Calculated properties

cesium uranate (Cs₂UO₄) in #139 | r2SCAN | D_calc: 6.495 g/cm³ | mean nearest-neighbour distance: 2.350 Å | lattice parameter a: 4.403 Å | lattice constant c: 14.98 Å | mean bond length between the Cs site and its 9 nearest neighbours: 3.180 Å; vs experimental value: density 6.57 g/cm³ (ceramic, 298 K, theoretical density from X-ray lattice parameters, hot-pressed sample, powder XRD), a = 4.4, c = 14.831 Å (ceramic, 298 K, hot-pressed sample, powder XRD)
C₂H₇ClN₄O₄Se in #2 | HSE06+D3 | D_calc: 2.108 g/cm³ | mean nearest-neighbour distance: 1.197 Å | lattice parameter a: 5.753 Å | cell length b: 8.454 Å | lattice constant c: 9.441 Å | average distance from the Se site to its first coordination shell: 1.834 Å
Bi₂InZn₂ in #139 | r2SCAN | D_calc: 8.229 g/cm³ | mean nearest-neighbour distance: 2.970 Å | lattice parameter a: 4.082 Å | lattice constant c: 16.07 Å | mean bond length between the Bi site and its 4 nearest neighbours: 2.825 Å
Cu₂BaGeS₄ in #23 | PBEsol | D_calc: 4.413 g/cm³ | mean nearest-neighbour distance: 2.311 Å | lattice parameter a: 6.157 Å | cell length b: 7.151 Å | lattice constant c: 7.953 Å | mean bond length between the Cu site and its 5 nearest neighbours: 2.591 Å; vs experimental value: Cu2BaGeS4 (trigonal): density 4.473 g/cm³ (calculated from X-ray cell)
wurtzite ZnS in P63mc | HSE06 | D_calc: 4.049 g/cm³ | mean nearest-neighbour distance: 2.349 Å | lattice parameter a: 3.834 Å | lattice constant c: 6.279 Å | shortest Zn–X distance (X any atom): 2.349 Å; vs experimental value: density 4.089 g/cm³ (wurtzite 2H, X-ray density), a = 3.85, c = 6.29 Å (wurtzite)
double perovskite MoNiBa₂O₆ | HSE06 | D_calc: 6.703 g/cm³ | mean nearest-neighbour distance: 2.119 Å | lattice parameter a: 8.044 Å | mean bond length between the Ni site and its 6 nearest neighbours: 2.109 Å; vs experimental value: a = 8.041 Å (295 K, neutron powder diffraction)
BiInHf₄ in #65 | r2SCAN | D_calc: 12.97 g/cm³ | mean nearest-neighbour distance: 3.063 Å | lattice parameter a: 5.207 Å | cell length b: 9.823 Å | lattice constant c: 5.197 Å | mean bond length between the Bi site and its 14 nearest neighbours: 3.275 Å
Cu₅CrAs in #123 | PBEsol (remark: not the ground state) | D_calc: 7.877 g/cm³ | mean nearest-neighbour distance: 2.510 Å | lattice parameter a: 3.648 Å | lattice constant c: 7.045 Å | average distance from the Cu site to its first coordination shell: 2.569 Å
Cd2Zn2SeTe3 in Amm2 | HSE06 | D_calc: 5.568 g/cm³ | mean nearest-neighbour distance: 2.634 Å | lattice parameter a: 4.391 Å | cell length b: 8.828 Å | lattice constant c: 12.58 Å
ScLuH₂Br₄ in #189 | HSE06+D3 | D_calc: 5.416 g/cm³ | mean nearest-neighbour distance: 2.426 Å | lattice parameter a: 6.342 Å | lattice constant c: 14.30 Å
NiZrO3 in R-3 | r2SCAN | D_calc: 5.790 g/cm³ | mean nearest-neighbour distance: 2.039 Å | lattice parameter a: 5.319 Å | lattice constant c: 13.90 Å | mean bond length between the Zr site and its 6 nearest neighbours: 2.118 Å
MoErN₂ in #166 | PBEsol (remark: not the ground state) | D_calc: 10.74 g/cm³ | mean nearest-neighbour distance: 2.204 Å | lattice parameter a: 3.159 Å | lattice constant c: 15.63 Å | mean bond length between the Er site and its 12 nearest neighbours: 2.741 Å
SrGeS₂O₈ in #166 | HSE06 | D_calc: 3.888 g/cm³ | mean nearest-neighbour distance: 1.638 Å | lattice parameter a: 5.383 Å | lattice constant c: 17.99 Å | mean bond length between the Sr site and its 14 nearest neighbours: 2.977 Å
IrKSe₂ in #166 | HSE06 | D_calc: 7.067 g/cm³ | mean nearest-neighbour distance: 2.704 Å | lattice parameter a: 3.853 Å | lattice constant c: 21.34 Å | mean bond length between the Se site and its 3 nearest neighbours: 2.523 Å
Al₄Ga₂LuP₇ in #44 | r2SCAN | D_calc: 3.520 g/cm³ | mean nearest-neighbour distance: 2.393 Å | lattice parameter a: 3.912 Å | cell length b: 3.913 Å | lattice constant c: 39.39 Å | mean bond length between the Lu site and its 4 nearest neighbours: 2.622 Å
InB₄Sb₅ in #44 | r2SCAN | D_calc: 6.123 g/cm³ | mean nearest-neighbour distance: 2.340 Å | lattice parameter a: 3.832 Å | cell length b: 19.65 Å | lattice constant c: 5.525 Å | mean bond length between the B site and its 4 nearest neighbours: 2.315 Å
PbCs₂F₂I₄ in #139 | HSE06 | D_calc: 4.359 g/cm³ | mean nearest-neighbour distance: 2.900 Å | lattice parameter a: 8.337 Å | lattice constant c: 11.16 Å | average distance from the I site to its first coordination shell: 2.917 Å
AlGaSb₂ in #8 | r2SCAN | D_calc: 4.833 g/cm³ | mean nearest-neighbour distance: 2.661 Å | lattice parameter a: 16.17 Å | cell length b: 4.346 Å | lattice constant c: 10.38 Å | β (conventional cell): 105.9 °
MnPt₂Fe in #47 | PBEsol (remark: not the ground state) | D_calc: 15.13 g/cm³ | mean nearest-neighbour distance: 2.666 Å | lattice parameter a: 2.742 Å | cell length b: 3.685 Å | lattice constant c: 5.443 Å | mean bond length between the Mn site and its 12 nearest neighbours: 2.695 Å
ZnHgSeTe in #9 | PBEsol | D_calc: 6.976 g/cm³ | mean nearest-neighbour distance: 2.551 Å | lattice parameter a: 8.633 Å | cell length b: 8.630 Å | lattice constant c: 7.387 Å | β (conventional cell): 125.2 °
In₃ZnAsTe₄ in #1, P1 order with 39% unlike pairs | HSE06 | D_calc: 5.558 g/cm³ | mean nearest-neighbour distance: 2.658 Å | lattice parameter a: 7.585 Å | cell length b: 7.590 Å | lattice constant c: 11.59 Å
CdZn₄Hf₆Si in #65 | r2SCAN | D_calc: 11.28 g/cm³ | mean nearest-neighbour distance: 2.847 Å | lattice parameter a: 4.264 Å | cell length b: 12.89 Å | lattice constant c: 7.893 Å | mean bond length between the Hf site and its 14 nearest neighbours: 3.093 Å
Pd₂Pt₂Ba₂Sb₃ in #119 | r2SCAN | D_calc: 8.951 g/cm³ | mean nearest-neighbour distance: 2.850 Å | lattice parameter a: 4.594 Å | lattice constant c: 21.85 Å | average distance from the Sb site to its first coordination shell: 2.747 Å
Hf3ZrO8 in P-1 | HSE06 | D_calc: 10.66 g/cm³ | mean nearest-neighbour distance: 2.125 Å | lattice parameter a: 6.430 Å | cell length b: 6.431 Å | lattice constant c: 7.242 Å
Nb₆Al₂MgC₃ in #9 | r2SCAN | D_calc: 6.222 g/cm³ | mean nearest-neighbour distance: 2.359 Å | lattice parameter a: 5.384 Å | cell length b: 9.323 Å | lattice constant c: 14.40 Å | β (conventional cell): 97.14 °
In₅BN₅P in #8 | r2SCAN | D_calc: 6.157 g/cm³ | mean nearest-neighbour distance: 2.003 Å | lattice parameter a: 18.40 Å | cell length b: 3.633 Å | lattice constant c: 5.543 Å | β (conventional cell): 93.05 °
Cu₃Cd₄ in #139 | PBEsol | D_calc: 9.394 g/cm³ | mean nearest-neighbour distance: 2.648 Å | lattice parameter a: 3.051 Å | lattice constant c: 24.31 Å | average distance from the Cd site to its first coordination shell: 2.939 Å
ErFeGa5 in P4/mmm | PBEsol | D_calc: 8.249 g/cm³ | mean nearest-neighbour distance: 2.577 Å | lattice parameter a: 4.157 Å | lattice constant c: 6.660 Å | mean bond length between the Er site and its 14 nearest neighbours: 2.986 Å
C₁₂H₁₄N₄O₆Hg in #2 | r2SCAN+D3(BJ) | D_calc: 2.377 g/cm³ | mean nearest-neighbour distance: 1.180 Å | lattice parameter a: 5.005 Å | cell length b: 6.417 Å | lattice constant c: 12.45 Å | mean bond length between the Hg site and its 6 nearest neighbours: 2.411 Å
C₂H₃InClN in #11, at 0.5 GPa | r2SCAN+D3(BJ) | D_calc: 2.680 g/cm³ | mean nearest-neighbour distance: 1.456 Å | average distance from the In site to its first coordination shell: 2.482 Å
Al₃Ga₃N₄As₂ in #156 | r2SCAN | D_calc: 4.851 g/cm³ | mean nearest-neighbour distance: 2.023 Å | lattice parameter a: 3.382 Å | lattice constant c: 17.14 Å | mean bond length between the As site and its 4 nearest neighbours: 2.342 Å
Hg₃Pd₄Ta₂ in #12 | PBEsol | D_calc: 15.32 g/cm³ | mean nearest-neighbour distance: 2.783 Å | lattice parameter a: 8.891 Å | cell length b: 3.997 Å | lattice constant c: 8.855 Å | β (conventional cell): 106.9 °